DFT results

When AuCu3-type Pb3La is calculated with PET-OMat-S (machine-learned potential), the longitudinal speed of sound in a polycrystal is 2.581 km/s, the transverse speed of sound in a polycrystal is 1.320 km/s and the elastic Debye temperature is 140.2 K. When AgY in Pm-3m, cubic is calculated with PET-OMat-S (machine-learned potential), the longitudinal speed of sound in a polycrystal is 3.872 km/s, the transverse speed of sound in a polycrystal is 2.035 km/s and the elastic Debye temperature is 234.2 K. When ZrHf3N4 in Pm-3m, cubic is calculated with PET-OMat-S (machine-learned potential), the longitudinal speed of sound in a polycrystal is 5.976 km/s, the transverse speed of sound in a polycrystal is 3.333 km/s and the elastic Debye temperature is 485.8 K. We ran PET-OMAD-S+D3(BJ) (machine-learned potential) on HgCs2S in Fm-3m, cubic and found that its longitudinal speed of sound in a polycrystal is 2.415 km/s, its transverse speed of sound in a polycrystal is 1.289 km/s and its elastic Debye temperature is 134.1 K. Experimentally, NbLiO3 (R3c) has a transverse speed of sound of 3.57 km/s and a Debye temperature of 560 K (calorimetric, approximate; same value from elastic constants). Experimentally, NbLiO3 (trigonal, R3c) has a longitudinal speed of sound of 6.672 km/s (single crystal, 298 K, Hill average of single-crystal constants, adiabatic, ultrasonic pulse). When cubic perovskite NbLiO3 is calculated with MACE-MPA-0 (machine-learned potential), the longitudinal speed of sound in a polycrystal is 8.632 km/s, the transverse speed of sound in a polycrystal is 4.621 km/s and the elastic Debye temperature is 657.8 K. In the lab, TiN (Fm-3m) shows a longitudinal speed of sound of 9.4 km/s (Brillouin scattering), a transverse speed of sound of 5.72 km/s (Brillouin scattering) and a Debye temperature of 636 K (B1, calorimetric, computed per mole of metal atoms, not per mole of all atoms, low-temperature specific heat). When TiN is calculated with PET-OMAD-S (machine-learned potential), the longitudinal speed of sound in a polycrystal is 9.562 km/s, the transverse speed of sound in a polycrystal is 5.493 km/s and the elastic Debye temperature is 864.3 K. In the lab, Al2Au (Fm-3m) shows a Debye temperature of 192 K (from 197Au recoil-free fraction, Mössbauer recoil-free fraction). We ran PET-OMat-S (machine-learned potential) on fluorite-type Al2Au and found that its longitudinal speed of sound in a polycrystal is 3.331 km/s, its transverse speed of sound in a polycrystal is 0.661 km/s and its elastic Debye temperature is 85.08 K. As measured, Al (Fm-3m) has a longitudinal speed of sound of 6220 m/s, a transverse speed of sound of 3.04 km/s (polycrystal, 295 K) and a Debye temperature of 398 K (fcc). When Al is calculated with EAM (force field), the longitudinal speed of sound in a polycrystal is 6.651 km/s, the transverse speed of sound in a polycrystal is 3.346 km/s and the elastic Debye temperature is 437.8 K. Measurements on ZrBaO3 (Pm-3m) find a Debye temperature of 544 K (from elastic constants, ultrasonic pulse echo). We ran MACE-MPA-0 (machine-learned potential) on cubic ZrBaO3 and found that its longitudinal speed of sound in a polycrystal is 6.654 km/s, its transverse speed of sound in a polycrystal is 3.789 km/s and its elastic Debye temperature is 503.7 K. We ran PET-MAD-S 1.6 (machine-learned potential) on AlAgLi2 in F-43m, cubic and found that its longitudinal speed of sound in a polycrystal is 4.577 km/s, its transverse speed of sound in a polycrystal is 2.609 km/s and its elastic Debye temperature is 346.7 K. We ran MACE-MPA-0 (machine-learned potential) on Ru2SrBaO6 in Fm-3m, cubic and found that its longitudinal speed of sound in a polycrystal is 6.074 km/s, its transverse speed of sound in a polycrystal is 3.023 km/s and its elastic Debye temperature is 429.3 K. When SnNF in F-43m, cubic is calculated with PET-MAD-S 1.6 (machine-learned potential), the longitudinal speed of sound in a polycrystal is 5.919 km/s, the transverse speed of sound in a polycrystal is 2.964 km/s and the elastic Debye temperature is 435.1 K. When GaInY6C2 in Fm-3m, cubic (on the lattice of Y6AlGaC2) is calculated with PET-MAD-S 1.6 (machine-learned potential), the longitudinal speed of sound in a polycrystal is 5.763 km/s, the transverse speed of sound in a polycrystal is 3.484 km/s and the elastic Debye temperature is 403.0 K. When ZrCrCN in P4/mmm, tetragonal is calculated with PBEsol, the longitudinal speed of sound in a polycrystal is 8.262 km/s, the transverse speed of sound in a polycrystal is 4.867 km/s and the elastic Debye temperature is 731.1 K. We ran CHGNet 0.3.0 (machine-learned potential) on BiY in Fm-3m, cubic (on the lattice of YSb) and found that its longitudinal speed of sound in a polycrystal is 3.409 km/s, its transverse speed of sound in a polycrystal is 1.305 km/s and its elastic Debye temperature is 141.8 K. We ran PET-MAD-S 1.6 (machine-learned potential) on PdYGe in F-43m, cubic and found that its longitudinal speed of sound in a polycrystal is 4.416 km/s, its transverse speed of sound in a polycrystal is 2.118 km/s and its elastic Debye temperature is 253.9 K. We ran PET-OMat-S (machine-learned potential) on HfCu in Pm-3m, cubic and found that its longitudinal speed of sound in a polycrystal is 3.700 km/s, its transverse speed of sound in a polycrystal is 1.566 km/s and its elastic Debye temperature is 205.3 K. When PtRu3 in Pm-3m, cubic (on the lattice of Fe3Pt) is calculated with MACE-MPA-0 (machine-learned potential), the longitudinal speed of sound in a polycrystal is 7.301 km/s, the transverse speed of sound in a polycrystal is 3.915 km/s and the elastic Debye temperature is 552.4 K. In experiments on Cu (Fm-3m), the longitudinal speed of sound is 5.01 km/s (298 K), the transverse speed of sound is 2250 m/s, or 2.25 km/s (polycrystal, ultrasonic) and the Debye temperature is 330 K (single crystal, from elastic constants, from literature single-crystal elastic constants). We ran CHGNet 0.3.0 (machine-learned potential) on Cu and found that its longitudinal speed of sound in a polycrystal is 4.879 km/s, its transverse speed of sound in a polycrystal is 1.867 km/s and its elastic Debye temperature is 276.7 K. When CuFeMn6 in Pm-3, cubic is calculated with PET-OMat-S (machine-learned potential), the longitudinal speed of sound in a polycrystal is 5.305 km/s, the transverse speed of sound in a polycrystal is 3.230 km/s and the elastic Debye temperature is 475.4 K. When Cu8Ca3 in Im-3m, cubic is calculated with MACE-MPA-0 (machine-learned potential), the longitudinal speed of sound in a polycrystal is 4.333 km/s, the transverse speed of sound in a polycrystal is 2.373 km/s and the elastic Debye temperature is 304.5 K. When NiTiGe in F-43m, cubic (on the lattice of TiNiSn) is calculated with SevenNet-0+D3(BJ) (machine-learned potential), the longitudinal speed of sound in a polycrystal is 4.544 km/s, the transverse speed of sound in a polycrystal is 2.374 km/s and the elastic Debye temperature is 308.3 K. We ran PBE on Al4P3As in Amm2 and found that its longitudinal speed of sound in a polycrystal is 7.225 km/s, its transverse speed of sound in a polycrystal is 4.123 km/s and its elastic Debye temperature is 490.6 K. Measurements on Mg2Si (Fm-3m) find a Debye temperature of 450 K. When β-Mg2Si is calculated with PBEsol, the longitudinal speed of sound in a polycrystal is 7.662 km/s, the transverse speed of sound in a polycrystal is 4.794 km/s and the elastic Debye temperature is 569.3 K. When SnPbBa2O6 in Fm-3m, cubic is calculated with PBE (remark: doubtful), the longitudinal speed of sound in a polycrystal is 5.335 km/s, the transverse speed of sound in a polycrystal is 3.137 km/s and the elastic Debye temperature is 414.3 K. When Sr2FeNiO6 in Fm-3m is calculated with PET-OMat-S (machine-learned potential), the longitudinal speed of sound in a polycrystal is 6.201 km/s, the transverse speed of sound in a polycrystal is 3.502 km/s and the elastic Debye temperature is 508.8 K. When CrHfN2 in P4/mmm, tetragonal is calculated with PBE, the longitudinal speed of sound in a polycrystal is 6.677 km/s, the transverse speed of sound in a polycrystal is 3.966 km/s and the elastic Debye temperature is 594.8 K. When zinc-blende SiGe is calculated with GFN1-xTB (tight binding), the longitudinal speed of sound in a polycrystal is 5.974 km/s, the transverse speed of sound in a polycrystal is 3.302 km/s and the elastic Debye temperature is 384.4 K. Measurements on ZrNi (CrB type, Cmcm) find a Debye temperature of 270 K. We ran PET-OMat-S (machine-learned potential) on B2 ZrNi and found that its longitudinal speed of sound in a polycrystal is 4.565 km/s, its transverse speed of sound in a polycrystal is 1.555 km/s and its elastic Debye temperature is 206.9 K. When GeSi11 in Pmm2 is calculated with PBEsol, the longitudinal speed of sound in a polycrystal is 8.150 km/s, the transverse speed of sound in a polycrystal is 4.825 km/s and the elastic Debye temperature is 582.9 K. We ran PBEsol on Ga7P6As in Cm and found that its longitudinal speed of sound in a polycrystal is 5.904 km/s, its transverse speed of sound in a polycrystal is 3.447 km/s and its elastic Debye temperature is 416.3 K. In experiments on unstrained GaP (zincblende, F-43m), the Debye temperature is 468 K. We ran GFN1-xTB (tight binding) on GaP (on the lattice of InP) and found that its longitudinal speed of sound in a polycrystal is 4.633 km/s, its transverse speed of sound in a polycrystal is 2.996 km/s and its elastic Debye temperature is 327.7 K.